Calculated properties

Task: estimate the GGA-PBEsol result for Nb (-1.6% biaxial strain parallel to (110)).
Answer: volume 17.3 A^3/atom
Measurements on unstrained Nb (Im-3m) find a volume of 17.98 Å³/atom (diffraction).

Q: What does GGA-PBEsol give for ZrCoZn₅ (P4/mmm, tetragonal) (-0.8% biaxial strain parallel to (001))?
A: The volume is 15.2 A^3/atom.

Task: estimate the MACE-MPA-0 (machine-learned potential) result for cubic perovskite PbZrO₃.
Answer: volume 14.9 A^3/atom
As measured, PbZrO3 (Pbam) has a volume of 14.27 Å³/atom (100 K, diffraction).

Q: What does r2SCAN meta-GGA give for Ta2NbSe4 (Pm)?
A: The volume is 21.9 A^3/atom.

Q: What does r2SCAN+rVV10 give for WNb₃S₇Te (Pm, monoclinic) (at a pressure of 4.5 GPa)?
A: The volume is 18.8 A^3/atom.

Task: estimate the GGA-PBEsol result for NbIr₃Al₂ (P4/mmm, tetragonal).
Answer: volume 14.1 A^3/atom

Task: estimate the r2SCAN meta-GGA result for Cu₂BiScSe₄ (Amm2, orthorhombic).
Answer: volume 25.1 A^3/atom

Task: estimate the GAM result for ZrFeCo₄ (F-43m, cubic).
Answer: volume 13.1 A^3/atom

Task: estimate the PET-OMat-S (machine-learned potential) result for Mo₂P₃ (C2/m, monoclinic).
Answer: volume 15.7 A^3/atom

Task: estimate the GGA-PBEsol result for PtNi₃ (I4/mmm, tetragonal) (treated as non-magnetic).
Answer: volume 11.6 A^3/atom

Q: What does HSE06 hybrid DFT give for ZrSnS₄ (P-4m2, tetragonal)?
A: The volume is 23.7 A^3/atom.

Task: estimate the GGA-PBEsol result for Al₃PAs₂ (P-3m1, trigonal).
Answer: volume 17.4 A^3/atom

Task: estimate the PET-OMat-S (machine-learned potential) result for Sr₂ZrTaO₆ (Fm-3m, cubic) (-1% [110] uniaxial strain).
Answer: volume 14.0 A^3/atom

Q: What does PET-OMat-S (machine-learned potential) give for CdSe (P4₂/mnm, tetragonal) (+3% biaxial strain parallel to (100))?
A: The volume is 31.9 A^3/atom.
In the lab, unstrained CdSe (P63mc) shows a volume of 28.05 Å³/atom (diffraction).

Task: estimate the PET-OMat-S (machine-learned potential) result for ordered Mg₀.₃₇₅Cd₀.₂₅Zn₀.₃₇₅O (Cm, monoclinic) (at a pressure of 3 GPa).
Answer: volume 13.1 A^3/atom

Q: What does DFT-LDA give for CaIn₂CdCl₆ (R3, rhombohedral)?
A: The volume is 26.3 A^3/atom.

Q: What does PET-OMAD-S (machine-learned potential) give for TiNb₃CN₃ (P3m1, trigonal) (+0.8% biaxial strain parallel to (0001))?
A: The volume is 10.6 A^3/atom.

Q: What does PET-OMat-S+D3(BJ) (machine-learned potential) give for Ga3AlAs3Sb (R3m) (-2.4% biaxial strain in the (0001) plane)?
A: The volume is 23.5 A^3/atom.

Q: What does HSE06 hybrid DFT give for ordered Ag₂Sn₀.₅Si₀.₅STe₂ (Cm, monoclinic) (+3.6% [010] uniaxial strain)?
A: The volume is 29.0 A^3/atom.

Q: What does LAK give for HfPd3 (Pm-3m)?
A: The volume is 16.7 A^3/atom.
Experimentally, HfPd3 (P63/mmc) has a volume of 15.57 Å³/atom (diffraction).

Q: What does r2SCAN meta-GGA give for Hg4Zn2Se5Te (P3m1) (remark: doubtful)?
A: The volume is 28.3 A^3/atom.

Q: What does r2SCAN meta-GGA give for Cu₂AuInTiSe₄ (P-42m, tetragonal)?
A: The volume is 25.0 A^3/atom.

Task: estimate the GGA-PBEsol result for V₃CoGaTe₈ (R3m, rhombohedral) (remark: doubtful: the cell's symmetry or starting geometry may have kept it from a lower structure).
Answer: volume 24.1 A^3/atom

Q: What does PET-OMAD-S (machine-learned potential) give for InGa₄P₂N₂Sb (Cm, monoclinic)?
A: The volume is 18.3 A^3/atom.

Q: What does GGA-PBEsol give for Mo3AlC2 (P63/mmc)?
A: The volume is 12.2 A^3/atom.

Q: What does PET-OMat-S+D3(BJ) (machine-learned potential) give for MgCd₂Zn₄Te₇ (R3m, rhombohedral)?
A: The volume is 30.7 A^3/atom.

Task: estimate the r2SCAN meta-GGA result for Ti₄SnC₂Se (P-6m2, hexagonal) (at a pressure of 10 GPa).
Answer: volume 13.4 A^3/atom

Q: What does GGA-PBEsol give for ordered ZnS₀.₂₅Te₀.₇₅ (P3m1, trigonal)?
A: The volume is 25.7 A^3/atom.

Task: estimate the PET-MAD-S 1.6 (machine-learned potential) result for rock-salt InTe (-2% [110] uniaxial strain).
Answer: volume 30.1 A^3/atom
In the lab, unstrained InTe (Fm-3m) shows a volume of 29.22 Å³/atom (diffraction).

Task: estimate the GGA-PBEsol result for wurtzite Si₀.₅Ge₀.₅.
Answer: volume 21.4 A^3/atom

Task: estimate the PBEsol+D3(BJ) result for CaCuOS (P4/nmm, tetragonal).
Answer: volume 16.7 A^3/atom

Task: estimate the MACE-MPA-0 (machine-learned potential) result for LaMnNP (P4/nmm).
Answer: volume 14.7 A^3/atom